First-principles data

Cu3CrMn2O6 (space group C2/m) | PBE+U | lattice parameter along the a axis: 5.523 Å | lattice constant b: 9.028 Å | c: 5.952 Å | lattice angle β of the conventional cell: 105.8 deg
monoclinic Ga₂AlSb₃ (space group C2/m), +2% biaxial strain in the (001) plane | r²SCAN | lattice parameter along the a axis: 6.105 Å | lattice constant b: 5.813 Å | c: 8.091 Å | crystallographic density D_x: 6.187 g/cm3 | mean nearest-neighbour distance: 2.907 Å | shortest Sb–neighbor distance in the first coordination shell: 2.907 Å
tetragonal ZrPCl (space group P-4m2), at 2 GPa | PBEsol | lattice parameter along the a axis: 4.408 Å | c: 6.290 Å | crystallographic density D_x: 4.285 g/cm3 | mean nearest-neighbour distance: 2.601 Å | shortest Cl–neighbor distance in the first coordination shell: 2.588 Å | distance from Cl to its farthest first-shell neighbor: 3.194 Å
rhombohedral Ag₃BO₃ (silver orthoborate) (space group R-3c), +0.75% biaxial strain in the (0001) plane | PBE | lattice parameter along the a axis: 9.899 Å | c: 14.19 Å | crystallographic density D_x: 6.329 g/cm3 | mean nearest-neighbour distance: 1.715 Å | shortest Ag–neighbor distance in the first coordination shell: 2.149 Å | distance from Ag to its farthest first-shell neighbor: 2.150 Å; vs measured: unstrained Ag3BO3 (R-3c): a = 9.878, c = 13.512 Å (diffraction)
monoclinic BaSrTi₂O₆ (BST50) (space group Pm), at 4 GPa | PBE | lattice parameter along the a axis: 3.979 Å | lattice constant b: 3.940 Å | c: 7.943 Å | crystallographic density D_x: 5.556 g/cm3 | mean nearest-neighbour distance: 2.064 Å | shortest Ba–neighbor distance in the first coordination shell: 2.773 Å
monoclinic SbGaSe₂Te (space group Cm), +3.6% uniaxial strain along [001] | PBE+D3(BJ) (remark: doubtful) | lattice parameter along the a axis: 18.47 Å | shortest Ga–neighbor distance in the first coordination shell: 2.603 Å | distance from Ga to its farthest first-shell neighbor: 2.921 Å
tetragonal BaMnSb₂ (space group I4/mmm) | PBEsol | lattice parameter along the a axis: 4.378 Å | c: 24.00 Å | crystallographic density D_x: 6.292 g/cm3 | mean nearest-neighbour distance: 2.996 Å | shortest Mn–neighbor distance in the first coordination shell: 2.685 Å | distance from Mn to its farthest first-shell neighbor: 2.685 Å; vs measured: a = 4.53, c = 24.34 Å (D023)
orthorhombic HfTi₂Si₃ (space group Cmmm) | PBEsol | lattice parameter along the a axis: 3.694 Å | lattice constant b: 4.317 Å | c: 11.38 Å | crystallographic density D_x: 6.564 g/cm3 | mean nearest-neighbour distance: 2.623 Å